Simulation summary

Compound; Space group; Case; experiment; Theory; Remark; Result
AuRh7; Fm-3m; -; -; hybrid DFT (HSE06); -; lowest optical-branch frequency at the BZ center (negative for an imaginary mode) 103.1 cm^-1
LuCu5; P6/mmm; -; LuCu5 (F-43m): formation enthalpy = -112.8 kJ/mol (powder, direct synthesis calorimetry); PET-OMat-S (machine-learned potential); -; E_form -0.19 eV per atom
Hg2Mg6S7Se; P3m1; on the lattice of Hg2Cd6S7Se; -; DFT (r2SCAN); -; theoretical energy gap 1.35 eV
Sc3Pd2Al4; P-6; -; -; PET-OMAD-S (machine-learned potential); -; E_form -0.74 eV per atom
hexagonal dipalladium silicide; -; -3% biaxial strain in the (11-20) plane, other dimensions held; -; DFT (PBEsol); -; "D(E) averaged from about 0.2 eV below to about 0.2 eV above E_F 0.190 states/eV per atom; elastic strain energy 36.93 meV/atom; half-trace of the in-plane stress tensor (compression negative) -15.42 GPa"
Ag6AsPO8; R3; -4.5% biaxial strain in the (10-10) plane; -; CHGNet 0.3.0 (machine-learned potential); -; "elastic strain energy 1.805 meV/atom; half-trace of the in-plane stress tensor (compression negative) -0.590 GPa"
Bi2Ge2S7; C2/m; -; -; hybrid DFT (HSE06); -; "absorption edge at α = 10 μm⁻¹ 1.958 eV; reflectivity at 589 nm 32.19 %; optical constant n at 589 nm 3.500; extinction coefficient at 589 nm 0.630; optical constant n at 193 nm 1.658; extinction coefficient at 193 nm 1.705"
Rb2AgTlF6; C2/m; +2% uniaxial strain along [100]; -; DFT (r2SCAN); -; conduction-band effective mass 0.54 m0
NaMg5; P6/mmm; on the lattice of SrMg5; -; DFT (r2SCAN); -; B_0 24 GPa
silver disilicate; P2/c; +3% uniaxial strain along [010]; unstrained Ag6Si2O7 (P2/c): volume = 13.57 Å³/atom (diffraction); PET-MAD-S 1.6 (machine-learned potential); -; volume per atom 13.6 Å³ per atom
B2 lithium bromide; -; -; LiBr (Fm-3m): volume = 20.81 Å³/atom (diffraction); PET-OMAD-S (machine-learned potential); -; volume per atom 20.8 Å³ per atom
Ba2Al2P2O; I4/mmm; on the lattice of Ba2Sc2P2O; -; DFT (r2SCAN); -; theoretical energy gap 0.00 eV
Ca2LaIn9; I4/mmm; -; -; SevenNet-l3i5 (machine-learned potential); -; E_form -0.40 eV per atom
C26H16Te2; P2/c; -; -; rVV10; -; "directionally averaged hole effective mass (harmonic mean) 2.297 m0; Voigt–Reuss–Hill shear modulus 3.38 GPa; Young's modulus E in the Hill approximation 9.28 GPa; ν (Hill average) 0.374"
CdSr2PtO5; Immm; -; -; DFT-LDA; -; volume per atom 14.0 Å³ per atom
trirutile Ta2VO6; -; -; -; WC; not the ground state; magnetic moment per atom 0.33 Bohr magnetons per atom
Al5BNP3As2; Pm; +2% biaxial strain in the (100) plane, other dimensions held; -; hybrid DFT (HSE06); -; "average distance from each atom to its closest neighbor 2.144 Å; minimum distance from N to its nearest neighbors 1.567 Å; longest N bond length in the first coordination shell 1.567 Å"
K5AgO2Se; P4/mmm; -; -; HISS; -; theoretical energy gap 3.30 eV
MnCu3Te2Se2; Cmm2; -; -; DFT (PBEsol); -; "D(E) averaged from about 0.2 eV below to about 0.2 eV above E_F 0.410 states/eV per atom; near-E_F spin polarization 83.03 %; Voigt–Reuss–Hill shear modulus 16.04 GPa; Young's modulus E in the Hill approximation 41.16 GPa; max. atomic spin moment m_s 2.541 μ_B; ν (Hill average) 0.283"
Ta4MoIr3; I4/mmm; -; -; hybrid DFT (HSE06); -; D(E) averaged from about 0.2 eV below to about 0.2 eV above E_F 0.661 states/eV per atom
WAu5; P-62m; -; -; DFT (PBEsol); -; "unit-cell edge length a 4.924 Å; lattice parameter c 4.755 Å; volumetric mass density 19.44 g cm⁻³; average distance from each atom to its closest neighbor 2.788 Å"
Fe3CoPt2; C2/m; -; -; DFT (PBEsol); -; E_form -0.11 eV per atom
Ac2HfN2Te2; I4/mmm; -; -; hybrid DFT (HSE06); -; volume per atom 23.8 Å³ per atom
BaZnPbGa2; Imm2; -; -; PET-OMAD-S (machine-learned potential); -; E_form -0.35 eV per atom